First-principles data

- CdSiP2 chalcopyrite, geometry: r2SCAN: HSE06 calculated bandgap 2.0 eV; vs expt.: band gap = 2.2 eV
- NdAlO3 perovskite in R-3c: r²SCAN+D4 (remark: 4f levels left out) calculated bandgap 4.8 eV
- BiTeI in P3m1, on the r2SCAN+rVV10 structure: QSGW calculated bandgap 2.0 eV; vs expt.: optical gap = 0.46 eV (E parallel to c, possibly direct transition)
- blue vitriol (CuSO4·5H2O), r2SCAN+rVV10 optimized structure: PBE0 calculated bandgap 5.4 eV